Bi₂PdU in P4/nmm was studied in HSE06 (remark: doubtful: it includes the strain energy of another functional's geometry), where its formation energy from the elements equals -0.66 eV/atom. Within r2SCAN, β′-RuTa (uniaxial [001] strain of +1.5%, laterally clamped) is found to have a R at 589 nm of 50.17 %, a real part of the complex refractive index at 589 nm of 4.026, an optical constant k at λ = 589 nm of 2.657, a real part of the complex refractive index at 193 nm of 1.374 and an optical constant k at λ = 193 nm of 3.227. CaCsSbCl₆ in P312 was studied in MACE-MPA-0 (machine-learned potential), where its G_VRH equals 4.40 GPa, its VRH Young's modulus equals 11.34 GPa, its elastic stiffness constant C11 equals 20.12 GPa, its elastic stiffness constant C12 equals 9.49 GPa, its elastic stiffness constant C13 equals 4.51 GPa and its elastic stiffness constant C33 equals 10.20 GPa. Al₃Ir₇ in C2/m (biaxial ε∥ = -1%, (010) plane) was studied in MS-PBEl, where its computed band gap Eg equals 0.00 eV. Within HISS, C₆H₆N₄O₂ in P1̄ (remark: doubtful) is found to have an electron band mass of 2.31 m₀. NiPt₃MnRu in P4mm (pressurized to 2 GPa) was studied in PBEsol, where its computed band gap Eg equals 0.00 eV. Within PET-OMAD-S+D3(BJ) (machine-learned potential), C₆HCl₂N₃O₆ in C2 (pressurized to 1.5 GPa) is found to have a volume of 12.0 Å3/atom. Within PBEsol, Pd₂FeTi in I4/mmm is found to have a lowest zone-center optical phonon frequency (negative if imaginary) of 129.8 cm-1. Within r2SCAN, PoCl₂ in P4/mmm (Pmmm initial structure) is found to have a volume of 28.2 Å3/atom. When PoCl2 (Pmmm) is measured, the volume is 23.77 Å³/atom (diffraction). SnAg₄ in C2/m (biaxial ε∥ = +1.2%, (100) plane) was studied in PBEsol, where its volume equals 17.9 Å3/atom. Within PBEsol, GaMn₄C₂As in P6̄m2 (pressurized to 1.5 GPa) is found to have a volume of 10.6 Å3/atom. Bi5SbS4Te5 in P3m1 was studied in M06-2X, where its computed Eg^dir equals 2.950 eV. AuPdTi in I4mm was studied in LDA, where its N(E) within ~0.2 eV of EF equals 0.541 states/eV per atom and its avg. Fermi velocity vF equals 3.547 10⁵ m/s. SnCu in I4/mmm was studied in r2SCAN, where its N(E) within ~0.2 eV of EF equals 0.332 states/eV per atom and its avg. Fermi velocity vF equals 10.74 10⁵ m/s. Within r²SCAN+rVV10, TiZrSSe₃ in Pm is found to have a lattice constant a of 6.060 Å, a b-axis lattice constant of 3.642 Å, a c-axis length of 6.313 Å, a calculated density of 4.863 g/cm^3, a mean distance to the closest neighbouring atom of 2.530 Å and a β (conventional cell) of 90.17 deg. Within r2SCAN, Fe₄TaHf₃ in P4/mmm is found to have a volume of 15.1 Å3/atom.